Computed values

| Formula | Space group | System | Functional | Remark | ω_max(Γ) [cm-1] | experiment |
|---|---|---|---|---|---|---|
| CaLa2Se4 | Fd-3m | - | r2SCAN | without LO-TO splitting | 194 | - |
| Ti3Te2 | I4/mmm | on the lattice of Hf3Te2 | r²SCAN+D3(BJ) | without LO-TO splitting | 302 | - |
| β-silicon nitride | - | -0.75% uniaxial strain along [11-20] | r2SCAN | without LO-TO splitting | 1073 | unstrained Si3N4 (P63/m): highest zone-centre phonon 1047 cm⁻¹ (Raman) |
| Al2S2ClBr | Cm | +2.4% biaxial strain in the (010) plane | rVV10 | without LO-TO splitting | 536 | - |
| ScGaAl2N4 | P-42m | - | PBEsol | without LO-TO splitting | 699 | - |
| Cs6Au2IBr3 | C2 | - | PBEsol | without LO-TO splitting | 86 | - |
| Cs2LiYI6 | Fm-3m | - | HSE06 | without LO-TO splitting | 182 | - |
| Hf3WC4 | Pm-3m | - | PET-OMAD-S (machine-learned potential) | without LO-TO splitting | 599 | - |
| Cu2CdSiS2Se2 | Fmm2 | at 2 GPa | r2SCAN | without LO-TO splitting | 478 | - |
| La3H3I2ClBr3 | Cm | - | PET-OMat-S+D3(BJ) (machine-learned potential) | without LO-TO splitting | 1058 | - |
| BiSAt | P21/m | +4.5% uniaxial strain along [100] | PET-MAD-S 1.6+D3(BJ) (machine-learned potential) | without LO-TO splitting | 249 | - |
| Hf3NbC2N2 | Cmmm | - | PET-OMat-S (machine-learned potential) | without LO-TO splitting | 671 | - |
| fluorite-type AuIn2 | - | +1.5% uniaxial strain along [110] | CHGNet 0.3.0 (machine-learned potential) | without LO-TO splitting | 75 | - |
| CaO2 (calcium peroxide) | C2/c | - | r2SCAN | without LO-TO splitting | 893 | - |
| Cs3PS3 | R3m | - | SevenNet-l3i5 (machine-learned potential) | without LO-TO splitting | 380 | - |
| MnFe2Co3 | P4/mmm | - | HSE03 | without LO-TO splitting | 306 | - |
| Na2YBiTe3Se | Pm | -1% biaxial strain in the (010) plane | PBEsol | without LO-TO splitting | 179 | - |
| PbGe4SeTe4 | I4/mmm | - | PBEsol | without LO-TO splitting | 139 | - |
| SrMg2N2 | P-3m1 | -1% biaxial strain in the (0001) plane | r2SCAN | without LO-TO splitting | 516 | - |
| SrPdCuGe2 | I-4m2 | at 12 GPa | PBEsol | without LO-TO splitting | 260 | - |
| BiInSe2 | R-3m | - | PET-OMAD-S (machine-learned potential) | without LO-TO splitting | 146 | - |
| YZnNS | R-3m | - | PET-OMAD-S+D3(BJ) (machine-learned potential) | without LO-TO splitting | 470 | - |
| Y2IrSi | Amm2 | -2% uniaxial strain along [001] | PBEsol | without LO-TO splitting | 332 | - |
| TeSe3O8 | Ama2 | -3% uniaxial strain along [010] | HSE06+D3(BJ) | without LO-TO splitting | 940 | - |
| KMg4SbBi2 | P4/mmm | +0.8% uniaxial strain along [001] | PBEsol+D3(BJ) | without LO-TO splitting | 275 | - |
| CdSbP | C2 | +1.5% uniaxial strain along [100] | MACE-MPA-0 (machine-learned potential) | without LO-TO splitting | 351 | - |
| NbAl7 | Fm-3m | - | PBEsol | without LO-TO splitting | 333 | - |
| Cd2OS | P3m1 | at 0.5 GPa | PBEsol | without LO-TO splitting | 415 | - |
| PdNiTe4 | P2/m | +4.5% shear strain between [001] and [010] | rVV10 | without LO-TO splitting | 196 | - |
| LiNi2P2 | I4/mmm | - | PBEsol | without LO-TO splitting | 498 | - |
| 3R-zinc indium sulfide | - | - | rVV10 | without LO-TO splitting | 341 | - |
| Zn3PdAg | C2/c | at 5 GPa | PET-OMAD-S (machine-learned potential) | without LO-TO splitting | 240 | - |